{"formula": "InAlN2", "sg": "P3m1", "xc": "PBE0@PBE", "computed min. direct gap [eV]": 2.707, "experiment": "Al0.5In0.5N (alloy, wurtzite, P63mc): optical gap 2.56 eV (film, sputtered on sapphire, degenerate n-type 10^20-10^21 cm-3, Burstein-Moss shifted)"}
{"formula": "WZ AlAs", "xc": "DFT (PBEsol)", "bulk modulus K [GPa]": 72, "experiment": "AlAs (zincblende, F-43m): bulk modulus 77 GPa"}
{"formula": "OsO2", "sg": "P42/mnm", "xc": "r2SCAN meta-GGA", "volume [Å³/atom]": 11, "experiment": "volume 10.75 Å³/atom (diffraction)"}
{"formula": "GeO2", "sg": "I41/amd", "xc": "MACE-MPA-0 (machine-learned potential)", "relative energy (rutile phase = 0) [meV per atom]": 51.34}
{"formula": "Mo3Cu", "sg": "Pm-3m", "xc": "vdW-DF2", "density of electronic states g(E) within roughly 0.2 eV on either side of the Fermi level [states/eV per atom]": 0.649, "⟨v_F⟩ [10⁵ m/s]": 5.896}
{"formula": "B3 ZnO", "case": "(111) biaxial strain, ε = -1%", "xc": "DFT (PBEsol)", "shear modulus (VRH average) [GPa]": 37.55, "Hill-averaged Young's modulus [GPa]": 104.2, "E_strain [meV per atom]": 2.277, "average of the two in-plane principal stresses (tension taken as positive) [GPa]": -2.338, "ν (Hill average)": 0.387, "experiment": "unstrained ZnO (P63mc): Young's modulus 125 GPa (ceramic, approximate, extrapolated to zero porosity, ultrasonic velocity); unstrained ZnO (wurtzite, P63mc): shear modulus 45 GPa, Poisson's ratio 0.353 (Voigt average from measured single-crystal stiffnesses)"}
{"formula": "3C-SiC", "sg": "F-43m", "case": "+0.8% uniaxial strain along [110]", "xc": "DFT (PBEsol)", "lowest zone-centre optic mode frequency (negative when imaginary) [cm-1]": 779.0}
{"formula": "L12 Pt3Sn", "sg": "Pm-3m", "case": "at 12 GPa", "xc": "DFT-LDA", "volume [Å³/atom]": 15, "experiment": "Pt3Sn (Pm-3m) at ambient pressure: volume 16.00 Å³/atom (diffraction)"}
{"formula": "B2 PtAl", "xc": "DFT (PBEsol)", "volume [Å³/atom]": 14}
{"formula": "NiCuAl2", "sg": "R3m", "xc": "DFT (PBEsol)", "remark": "without LO-TO splitting", "ω_max(Γ) [cm-1]": 362}
{"formula": "In2AlNAs2", "sg": "I-4m2", "xc": "DFT (PBE)", "volume [Å³/atom]": 22}
{"formula": "TiRuAgCu", "sg": "I-4m2", "xc": "DFT (PBE)", "⟨v_F⟩ [10⁵ m/s]": 2.986}